Task: estimate the DFT (LDA) result for Ba₂InO₆Ru [Fm3̄m, #225] ((111) in-plane biaxial strain of +1.5%) (remark: not the ground state).
Answer: magnetic moment per atom 0.30 μ_B/atom

Task: estimate the HSE03 result for AlCo₄Ga₅Ir₂ [I4/mmm, #139].
Answer: magnetic moment per atom 0.35 μ_B/atom

Q: What does PBEsol+SOC give for Ba2RuZnO6 [Fm-3m] (remark: not the ground state)?
A: The magnetic moment per atom is 0.20 μ_B/atom.

Task: estimate the DFT (r2SCAN) result for In₂NiPd [P4/mmm, #123] (at the lattice parameters of Mg₂PdNi).
Answer: magnetic moment per atom 0.00 μ_B/atom

Task: estimate the rVV10 result for VO2 [P63/mmc].
Answer: magnetic moment per atom 0.23 μ_B/atom

Q: What does DFT (r2SCAN) give for AgAl₂Co₄Cu [Cmmm, #65] ((001) in-plane biaxial strain of +3%)?
A: The magnetic moment per atom is 0.78 μ_B/atom.

Q: What does hybrid DFT (HSE06) give for Cl₃RbV [P6₃/mmc, #194] (at the lattice parameters of CsVCl₃)?
A: The magnetic moment per atom is 0.60 μ_B/atom.

Task: estimate the hybrid DFT (HSE06) result for AgAlNi₂O₄ [I4̄2m, #121] ((110) in-plane biaxial strain of -1.2%).
Answer: magnetic moment per atom 0.50 μ_B/atom

Q: What does DFT-PBEsol give for MgMn₂O₇Zn₄ [R3m, #160] (at the lattice parameters of MgCd₂Zn₄O₇)?
A: The magnetic moment per atom is 0.71 μ_B/atom.

Q: What does r2SCAN+rVV10 give for Au₂CuFe [P4/mmm, #123]?
A: The magnetic moment per atom is 0.80 μ_B/atom.

Task: estimate the DFT-PBEsol result for Co₃Ga₄Mn [P4/mmm, #123] (under uniaxial strain of +3% in the [001] direction, other dimensions fixed).
Answer: magnetic moment per atom 0.31 μ_B/atom

Q: What does PBEsol+U+SOC give for NiGa2S4 [C2/m]?
A: The magnetic moment per atom is 0.00 μ_B/atom.

Task: estimate the DFT-PBEsol result for Nb2Co [I4/mmm].
Answer: magnetic moment per atom 0.14 μ_B/atom

Q: What does r2SCAN+rVV10 give for Fe₂GaNi [F4̄3m, #216] (at the lattice parameters of Fe₂NiSi)?
A: The magnetic moment per atom is 1.28 μ_B/atom.
Experiment gives unstrained Fe2GaNi (inverse Heusler, Hg2CuTi type, F-43m) a saturation moment per atom of 1.222 μB (SQUID magnetometry).

Q: What does DFT-PBEsol give for Mn₂NiPt₉ [P3̄m1, #164] ((0001) in-plane biaxial strain of +1.6%)?
A: The magnetic moment per atom is 0.78 μ_B/atom.

Task: estimate the mTASK result for AgC₄N₄Ni [Cmcm, #63].
Answer: magnetic moment per atom 0.10 μ_B/atom

Q: What does LDA+U give for Ga₃GdO₆ [R3, #146] (uniaxial strain ∥ [0001]: +2.4%)?
A: The magnetic moment per atom is 0.70 μ_B/atom.

Q: What does DFT (LDA) give for AlInTiY [P4mm, #99] (remark: not the ground state)?
A: The magnetic moment per atom is 0.10 μ_B/atom.

Q: What does r2SCAN+D3(BJ)-ATM give for Cs2MoOF5 [I4mm]?
A: The magnetic moment per atom is 0.11 μ_B/atom.

Q: What does DFT (LDA) give for CoGa2S4 [I-4]?
A: The magnetic moment per atom is 0.43 μ_B/atom.

Task: estimate the DFT (LDA) result for Ru₂SiV [Fm3̄m, #225] (remark: not the ground state).
Answer: magnetic moment per atom 0.16 μ_B/atom

Q: What does r2SCAN+SOC give for C₅CrSi₃Ti [P3m1, #156]?
A: The magnetic moment per atom is 0.20 μ_B/atom.

Task: estimate the DFT (LDA) result for BaF₆Ir [R3̄m, #166].
Answer: magnetic moment per atom 0.12 μ_B/atom

Task: estimate the DFT-PBEsol result for O3-CrLiO₂.
Answer: magnetic moment per atom 0.75 μ_B/atom